Computed values

[GGA-PBEsol] tetragonal calcium bismuth tantalate (I4/mmm): computed direct gap E_g,dir = 2.560 eV
[MACE-MPA-0 (machine-learned potential)] tetragonal HgNiC4N4S4 (I-4) (remark: without LO-TO splitting): highest phonon wavenumber at q = 0 (without LO–TO splitting) = 2152 cm⁻¹
[optB86b-vdW] Pd2Pt4Ge3 (Amm2), +1% uniaxial strain along [010]: computed E_g = 0.00 eV
[LDA] orthorhombic cadmium tin arsenide (Pmn21): density of electronic states g(E) within roughly 0.4 eV on either side of the Fermi level = 0.118 states/eV per atom
[r²SCAN+SOC] trigonal Hf3B2N (P-3m1): density of electronic states g(E) within roughly 0.2 eV on either side of the Fermi level = 0.258 states/eV per atom
[LDA] hexagonal lanthanum fluoride selenide (P63/mmc): computed E_g = 1.57 eV; vs observed: band gap 2.81 eV (powder, diffuse reflectance)
[TASK] Au4Hf2Se5S (Pm): onset energy of strong light absorption (abs. coeff. 10/μm) = 1.971 eV, reflectance at 589 nm = 35.60 %, n(589 nm) = 3.844, n(193 nm) = 1.794, k at 193 nm = 1.405
[r²SCAN] akimotoite (magnesium metasilicate), uniaxial strain ∥ [1-100]: -3%: atomic volume = 8.6 Å³/atom; vs observed: unstrained MgSiO3 (R-3): volume 8.75 Å³/atom (diffraction)
[PET-MAD-S 1.6 (machine-learned potential)] PbSr2RhO5 (Immm): B_0 = 114 GPa
[HSE] tetragonal LaAuIn5 (P4/mmm): computed E_g = 0.00 eV
[PET-OMAD-S (machine-learned potential)] rhombohedral In2Al2PSb3 (R3m): E_form = -0.11 eV/atom
[r²SCAN] YSb2O4Cl (P4/mmm) (remark: without LO-TO splitting): highest phonon wavenumber at q = 0 (without LO–TO splitting) = 564 cm⁻¹
[HSE] Cs3SbO4 (Imm2), on the lattice of Cs3BiO4: average nearest-neighbor distance = 2.243 Å, mean bond length between the Sb site and its 4 nearest neighbours = 1.890 Å
[GW (G₀W₀@PBEsol)] orthorhombic Ge2SnSiO8 (Pmmm), uniaxial strain ∥ [001]: -2%: computed direct gap E_g,dir = 3.963 eV
[BEEF-vdW] cubic NaSrGeNbO6 (F-43m): B_0 = 170 GPa
[BEEF-vdW] rhombohedral ZnAs2Te (R3m): computed E_g = 0.29 eV